Computed values

Sb₂Se₃ (antimony selenide) (Pnma) by SevenNet-0+D3(BJ) (machine-learned potential) → volume per atom 26.1 Å³/atom; vs measured: volume = 27.09 Å³/atom (diffraction)
ordered Hg₀.₅Zn₀.₅Te (R3m) by Stillinger-Weber (force field) → volume per atom 30.9 Å³/atom
GaAl₅As₅P (Pmm2) by PBE → volume per atom 23.1 Å³/atom
3R-molybdenum diselenide (R3m) by PBE+D3(BJ) → volume per atom 19.7 Å³/atom